Computed values

[r²SCAN] Be5STe4 (R3m): V/N = 21 Å³/atom
[r²SCAN] In4Ga3P3As4 (R3m): V/N = 25 Å³/atom
[GGA-PBEsol] Zn3PtSn8 intermetallic (Pm-3m): V/N = 24 Å³/atom
[GGA-PBEsol] CaWS4 (I41/a): V/N = 23 Å³/atom
[vdW-DF3-opt2] Zr2TiNb6 intermetallic (Fmmm): V/N = 19 Å³/atom
[PET-OMat-S (machine-learned potential)] MoAlB4 (molybdenum aluminum boride) (P6/mmm), uniaxially strained by -2.4% along [1-100]: V/N = 8 Å³/atom
[GGA-PBEsol] LaY3Rh4 intermetallic (Cm): V/N = 21 Å³/atom
[r2SCAN+D4] InGa3Te2Se2 (R3m), +0.5% (0001) biaxial strain: V/N = 29 Å³/atom
[SevenNet-l3i5 (machine-learned potential)] BaO2 (Cmcm): V/N = 22 Å³/atom [measured: BaO2 (I4/mmm): volume = 16.33 Å³/atom (diffraction)]
[r²SCAN] Pb2CuS3 (Immm): V/N = 23 Å³/atom
[r²SCAN] Ru2Al3 intermetallic (I4/mmm): V/N = 14 Å³/atom
[r²SCAN] Nb2Pd (Fmmm), +0.5% biaxial strain in the (100) plane: V/N = 17 Å³/atom
[vdW-DF2] Mo2Ge (molybdenum germanide) (P4/nmm): V/N = 17 Å³/atom
[GGA-PBEsol] SbPO5 (P4/nmm): V/N = 11 Å³/atom [measured: SbPO5 (C2/c): volume = 12.35 Å³/atom (diffraction)]
[GGA-PBEsol] AuCuCl6 (gold copper chloride) (R-3): V/N = 22 Å³/atom
[r²SCAN] GaAl3P2Sb2 (R3m): V/N = 25 Å³/atom
[GGA-PBEsol] CaLaRu4P4 (Cmmm) (remark: doubtful: it relaxed to a cell whose proportions differ from the given one's by over 8%): V/N = 16 Å³/atom
[GGA-PBEsol] Zr8Co2NiPd intermetallic (P422): V/N = 18 Å³/atom
[r2SCAN+rVV10] Nb2InC (R-3m): V/N = 16 Å³/atom
[MACE-MPA-0 (machine-learned potential)] K2AuBr4 (P4/mmm): V/N = 37 Å³/atom
[PET-OMAD-S+D3(BJ) (machine-learned potential)] Hg3Zn2Te5 (I-4m2), +2.4% uniaxial strain along [001]: V/N = 31 Å³/atom
[GGA-PBEsol] TiMoGe2Si2 (Amm2): V/N = 14 Å³/atom
[SevenNet-l3i5 (machine-learned potential)] YCuNiB2C (I-4m2): V/N = 11 Å³/atom
[HSEsol] Zr2Ta2AgAu intermetallic (P4mm): V/N = 19 Å³/atom
[r2SCAN+D3(BJ)] Cs5AuI4 (cesium gold iodide) (I4/mmm): V/N = 56 Å³/atom
[SevenNet-0 (machine-learned potential)] monoclinic nickel tungsten oxide, -2% (001) biaxial strain (remark: not the ground state): V/N = 11 Å³/atom [measured: unstrained NiWO4 (P2/c): volume = 10.65 Å³/atom (diffraction)]
[r²SCAN] BeCdZn2S4 (beryllium cadmium zinc sulfide) (R3m), -1.5% (0001) biaxial strain: V/N = 19 Å³/atom
[r²SCAN] FrCs3Br4 (francium cesium bromide) (Cmmm): V/N = 50 Å³/atom
[GGA-PBEsol] Rb2HfBr4I2 (C2/m): V/N = 36 Å³/atom
[Stillinger-Weber (force field)] 10H-zinc monosulfide (P6_3mc): V/N = 20 Å³/atom [measured: volume = 19.76 Å³/atom (10-layer polytype, diffraction)]
[PET-OMAD-S (machine-learned potential)] Mg3CdAs8 (magnesium cadmium arsenide) (C222): V/N = 24 Å³/atom
[MACE-MPA-0 (machine-learned potential)] In4Al3PAs6 (R3m): V/N = 26 Å³/atom